Computed values

When Ga5PAs4 [R3m] is calculated with PBE0, the calculated direct band gap is 2.116 eV. When Ga5PAs4 (alloy, F-43m) is measured, the band gap is 1.62 eV (300 K).